crystal, symmetry, method, remark, result, measured
LiFeS₂, Cm, DFT-r2SCAN, -, heat of formation -0.91 eV per atom, -
LiNbO3-type LiUO₃, -, DFT-r2SCAN, -, theoretical band-gap energy 1.58 eV, -
double perovskite La₂CoFeO₆, P2₁/c, DFT-r2SCAN, -, maximum local magnetic moment 3.75 Bohr magnetons; net magnetization 0.00 T, -
rhodplumsite (Rh₃Pb₂S₂), -, DFT-r2SCAN, -, heat of formation -0.47 eV per atom, -
KLaTc₂O₆, P4/mmm, DFT-r2SCAN, -, heat of formation -2.32 eV per atom, -
KMoO₂(AsO₄), C2/c, r2SCAN+rVV10, -, mean atomic volume 14.7 Å^3/atom, "KMoO2(AsO4) (Pnma): volume = 13.70 Å³/atom (293 K, diffraction)"
RbCl₂, I4/mmm, DFT-r2SCAN, -, theoretical density 2.45 g/cc; formation energy with respect to competing phases 18 meV atom⁻¹; E_coh per atom 2.65 eV per atom, -
SiPH₆I, Cm, r2SCAN+D4, -, theoretical density 2.14 g/cc, -
Rb₂OsTaO₆, Fm3̄m, DFT-r2SCAN, -, mean atomic volume 12.7 Å^3/atom, -
HfCoCuGa, P3m1, DFT-r2SCAN, -, theoretical density 10.91 g/cc; formation energy with respect to competing phases 34 meV atom⁻¹; E_coh per atom 4.82 eV per atom; total DOS at the Fermi energy 0.24 per eV per atom, -
CaPd3Al2, P6/mmm, DFT-r2SCAN, -, theoretical density 6.45 g/cc; formation energy with respect to competing phases -20 meV atom⁻¹; E_coh per atom 4.47 eV per atom; total DOS at the Fermi energy 0.23 per eV per atom, -
K₆BiH₂I, Fm3̄m, a fit to the RPA's screening (on r2SCAN's bands), -, inverse screening length 1.07 Å⁻¹, -
LuGaN2, P3m1, HSEsol, -, theoretical band-gap energy 2.91 eV, -
copper aluminate spinel, -, DFT-r2SCAN, the magnetic order is undecided, maximum local magnetic moment 0.69 Bohr magnetons; net magnetization 0.00 T; absolute DOS spin polarization at EF 0.0 %, -
SrGaTaO₅, C2/c, DFT-r2SCAN, -, heat of formation -2.95 eV per atom, -
Cr₃TeO₈, Immm, r2SCAN+U, -, mean atomic volume 10.2 Å^3/atom, -